| Formula | Space group | System | Method | Remark | Result | experimental value |
|---|---|---|---|---|---|---|
| PdPtSe$_2$S$_2$ | - | two-dimensional crystal, uniaxial ε = +2.25% along the shortest lattice translation | HSE06@PBE | - | computed minimum vertical band gap 2.288 eV | - |
| Cd2TiSnO6 | R3 | +2% biaxial strain in the (0001) plane | LAK | - | computed minimum vertical band gap 2.962 eV | - |
| ZrTi$_3$O$_8$ | Cmmm, No. 65 | - | mBJ | - | computed minimum vertical band gap 2.899 eV | - |
| LuHf$_2$TaO$_8$ | I$\bar{4}$, No. 82 | - | DFT-PBE | - | computed minimum vertical band gap 4.023 eV | - |
| ZnN$_2$H$_4$Te | P2$_1$, No. 4 | - | HSE06@PBE | - | computed minimum vertical band gap 3.237 eV | - |
| CsAg3S2 | C2/m | - | DFT-r2SCAN | - | computed minimum vertical band gap 0.771 eV | - |
| Pb$_6$SSe$_2$Te$_3$ | C2, No. 5 | - | DFT (LDA) | - | computed minimum vertical band gap 0.461 eV | - |
| InSnBr3 | Pnma | - | DFT (LDA) | - | computed minimum vertical band gap 1.916 eV | - |
| Hf$_2$ZrTiO$_8$ | P2, No. 3 | -0.8% uniaxial deformation along [001] | DFT-HSE06 | - | computed minimum vertical band gap 4.495 eV | - |
| MgZnGaAl$_3$O$_8$ | R3m, No. 160 | +1.6% isotropic strain within the (0001) plane | HSE06@PBE | - | computed minimum vertical band gap 5.578 eV | - |
| BaCaHf$_2$O$_6$ | P4/mmm, No. 123 | - | HSEsol | - | computed minimum vertical band gap 5.444 eV | - |
| BaTiO3 | Amm2 | - | DFT-HSE06 | - | computed minimum vertical band gap 4.186 eV | BaTiO3 (P4mm): smallest direct gap 3.05 eV (298 K, optical absorption) |
| CuAlCl2Br2 | Cm | - | DFT-r2SCAN | - | computed minimum vertical band gap 2.022 eV | CuAlCl2Br2 (alloy, P-42c): optical gap 4.39 eV (diffuse reflectance onset) |
| β-Si$_3$N$_4$ | P6$_3$/m, No. 176 | -2.4% isotropic strain within the (0001) plane | GFN1-xTB (tight binding) | - | computed minimum vertical band gap 5.824 eV | unstrained Si3N4 (c (cubic), Fd-3m): band gap 4.8 eV |
| In$_2$Al$_3$As$_5$ | I$\bar{4}$m2, No. 119 | +2.25% [100]/[001] shear strain | DFT-r2SCAN | - | computed minimum vertical band gap 1.399 eV | - |
| wurtz-stannite MgCu$_2$SiSe$_4$ | - | -4.5% uniaxial deformation along [100] | DFT (LDA) | - | computed minimum vertical band gap 0.673 eV | - |
| LaLuAl$_2$O$_6$ | P$\bar{3}$m1, No. 164 | - | HSE03 | doubtful | computed minimum vertical band gap 4.336 eV | - |
| WS$_2$ | P6$_3$/mmc, No. 194 | using the WSe$_2$ cell parameters | DFT-r2SCAN | - | computed minimum vertical band gap 1.473 eV | unstrained WS2 (P63/mmc): smallest direct gap 1.98 eV (300 K, A exciton transition energy, exciton binding not added) |
| PbO | - | two-dimensional crystal, biaxially strained in plane by +2% | DFT-PBE | - | computed minimum vertical band gap 2.259 eV | - |
| WMo$_3$S$_8$ | P$\bar{6}$m2, No. 187 | - | rev-vdW-DF2 | - | computed minimum vertical band gap 1.536 eV | - |
| Li$_2$GeWO$_6$ | R$\bar{3}$, No. 148 | +2.4% isotropic strain within the (10$\bar{1}$0) plane | HSE06@PBE | - | computed minimum vertical band gap 4.448 eV | - |
| InAl$_2$PAs$_2$ | Imm2, No. 44 | - | HSE06@PBE | - | computed minimum vertical band gap 1.814 eV | - |
| orthorhombic BaSrHf2O6 | Cmmm | - | DFT-r2SCAN | - | computed minimum vertical band gap 4.359 eV | - |
| ZrSnSe$_4$ | - | two-dimensional crystal, biaxially strained in plane by +1.5% | DFT-HSE06 | doubtful: the gap is so narrow that the bands may be crossed or inverted | computed minimum vertical band gap 0.845 eV | - |
| Pb$_4$S$_3$Se | R$\bar{3}$m, No. 166 | (0001) plane strained biaxially by -3%, remaining dimensions unchanged | PBE0 | - | computed minimum vertical band gap 0.917 eV | - |
| YTaO$_4$ | Cmmm, No. 65 | - | DFT-r2SCAN | - | computed minimum vertical band gap 3.226 eV | YTaO4 (C2/c): optical gap 5.0 eV (single crystal, absorption edge from Tauc plots of polarized transmittance) |
| InGaO$_3$ | Cm, No. 8 | -1.6% uniaxial deformation along [001] | DFT-PBEsol | - | computed minimum vertical band gap 1.354 eV | unstrained InGaO3 (β-Ga2O3 type, C2/m): band gap 3.3 eV (approximate) |
| Sc$_2$Ge$_2$Te$_5$ | P$\bar{3}$m1, No. 164 | +1% uniaxial deformation along [1$\bar{1}$00] | rev-vdW-DF2 | - | computed minimum vertical band gap 0.741 eV | - |
| HfTiSi2O8 | I-4m2 | on the lattice of HfZrSi2O8 | DFT-PBE | - | computed minimum vertical band gap 2.509 eV | - |
| rhombohedral FeF$_3$ | - | - | PBEsol+U | - | computed minimum vertical band gap 3.750 eV | - |
| ZnIn$_2$Se$_4$ | Aem2, No. 39 | - | HSE06@PBE | - | computed minimum vertical band gap 1.738 eV | ZnIn2Se4 (alloy, I-42m): smallest direct gap 1.82 eV |
| CsMnI3 | P63/mmc | - | DFT-HSE06 | - | computed minimum vertical band gap 4.009 eV; largest local magnetic moment (spin contribution) 4.530 μ_B | ordered moment 3.7 μB (powder, for Mn, neutron diffraction) |